According to HSE06, SrCu<sub>2</sub>O<sub>2</sub> (space group I4<sub>1</sub>/amd) has a calculated bandgap energy of 3.12 eV. Measurements on it find a band gap of 3.3 eV.

At the HSE06 level, Bi<sub>2</sub>O<sub>2</sub>(SO<sub>4</sub>) (space group C2/c) shows a calculated bandgap energy of 4.04 eV.

At the G0W0 with spin-orbit coupling level, ordered Ga<sub>0.25</sub>Al<sub>0.75</sub>As (space group P-43m) shows a calculated bandgap energy of 2.08 eV. Measurements on Ga0.25Al0.75As (alloy, F-43m) find a band gap of 2.0 eV (300 K, indirect, Schottky barrier photoresponse).

According to HSE06, NaTa3O8 (space group Ibam) has a calculated bandgap energy of 4.26 eV.